| compound | symmetry | case | method | remark | result | experiment |
|---|---|---|---|---|---|---|
| Ba3CaSi8 | Cmmm | - | SevenNet-l3i5 (machine-learned potential) | without LO-TO splitting | top zone-centre optical mode 352 cm⁻¹ | - |
| Cu4NaS3 | P4/mmm | - | r2SCAN | - | mean atomic volume 16.2 Å³/atom | - |
| NiCo3Si8 | Cmmm | +3% [100] uniaxial strain | PBE | - | calculated E_g 0.00 eV | - |
| ordered In0.5GaAl0.5S3 | R3 | - | WC | doubtful: it includes the strain energy of another functional's geometry | formation energy from the elements -0.72 eV/atom | - |
| HgNa2O2 | I4/mmm | - | rSCAN | - | calculated minimum direct band gap 2.127 eV | - |
| W7Co | Cmmm | - | EAM (force field) | - | bulk elastic modulus 264 GPa | - |
| PtRu | P-6m2 | - | SCAN | - | calculated E_g 0.00 eV | - |
| CuGaSn2O6 | R3 | - | MACE-MPA-0 (machine-learned potential) | - | bulk elastic modulus 150 GPa | - |
| Ni2Fe3 | P4/mmm | -1.2% equibiaxial strain in (001) | EAM (force field) | - | mean atomic volume 10.5 Å³/atom | - |
| VHfCN | R3m | - | SCAN | - | electronic DOS in a window of about ±0.2 eV centered on the Fermi energy 0.439 states/eV per atom; ⟨v_F⟩ 4.112 10⁵ m/s | - |
| HfTiS4 | P-4m2 | - | PBEsol | doubtful: the gap is so narrow that the bands may be inverted | effective mass of electrons 0.09 m_e | - |
| cubic perovskite HfSrO3 | - | - | MACE-MPA-0+D3(BJ) (machine-learned potential) | - | mean atomic volume 14.0 Å³/atom | - |
| ordered LiTa0.5Nb0.5O3 | Fm-3m | - | PBE | doubtful | hole effective mass (harmonic mean over directions) 1.676 m_e | - |
| SbTaSe4 | P-6m2 | -1% equibiaxial strain in (0001) | PBE+D3(BJ) | - | ε_zz (z normal to the (0001) plane) 0.421 % | - |
| MnGe4Se2Te3 | I4mm | - | LDA | doubtful | electronic DOS in a window of about ±0.2 eV centered on the Fermi energy 0.103 states/eV per atom; degree of spin polarisation around E_F 34.17 % | - |
| ordered Hf0.5Ti0.5VO4 | Cm | - | PBEsol | - | distance from hafnium to the closest atom in its first coordination shell 1.995 Å; longest Hf bond length in the first coordination shell 2.123 Å | - |
| Pt4SiHf3 | Pm | - | r2SCAN | - | formation energy from the elements -1.04 eV/atom | - |
| ordered Hf0.75Zr0.25O2 | Pmm2 | -2.4% equibiaxial strain in (100) | PBE | doubtful | hole effective mass (harmonic mean over directions) 1.671 m_e | - |
| Al7CuRu8 | I4/mmm | +1% equibiaxial strain in (001) | PET-OMat-S (machine-learned potential) | - | E_strain 2.217 meV per atom; mean in-plane stress σ_∥ (positive = tensile) 2.611 GPa | - |
| Pb2YKO6 | I-42m | - | AM05 | - | calculated E_g 0.00 eV | - |
| SnTiSSe3 | P3m1 | - | SevenNet-l3i5+D3(BJ) (machine-learned potential) | - | mean atomic volume 22.6 Å³/atom | - |
| Sr2AlNbO6 | P4/mmm | +1.5% uniaxial strain along [100], other dimensions held | PBEsol | - | E_strain 2.681 meV per atom; tension-positive uniaxial stress 4.947 GPa | - |
| ordered Ge1.5Si1.5C | Pmm2 | - | PBEsol | - | electronic DOS in a window of about ±0.4 eV centered on the Fermi energy 0.170 states/eV per atom | - |
| V6SrBa2O15 | C2 | - | PBE+U | - | net magnetization 0.00 μB per atom | - |
| ordered GaTe0.5Se0.25S0.25 | P3m1 | - | LDA | doubtful: the gap is so narrow that the bands may be inverted | hole effective mass (harmonic mean over directions) 0.200 m_e | - |
| HgCs2Cl4 | P21 | +1.6% equibiaxial strain in (010) | GLLB-SC | doubtful | hole effective mass (harmonic mean over directions) 1.651 m_e | - |
| ordered In0.5Ga0.5Se | I222 | - | PBEsol | - | mean atomic volume 24.3 Å³/atom | - |
| As2S3 | P-1 | - | LDA | - | effective mass of electrons 0.56 m_e | - |
| Zn4Mg3S3Se4 | Imm2 | -1.5% equibiaxial strain in (001) | PBEsol | - | effective mass of electrons 0.16 m_e | - |
| NiAs-type AlP | P63/mmc | - | PBEsol | - | ρ 3.021 g cm⁻³; mean nearest-neighbor separation 2.516 Å; unit-cell parameter a 3.572 Å; unit-cell edge length c 5.764 Å; minimum nearest-neighbour distance for Al 2.516 Å | AlP (cubic, F-43m): density = 2.4 g/cm³ (300 K) |
| MoSnS4 | Imma | under an applied pressure of 1 GPa | PBEsol | - | mean atomic volume 21.2 Å³/atom | - |
| L12 AuCu3 | Pm-3m | -0.8% biaxial strain in the (001) plane | PET-OMat-S (machine-learned potential) | - | mean atomic volume 13.3 Å³/atom | unstrained AuCu3 (Pm-3m): volume = 13.08 Å³/atom (diffraction) |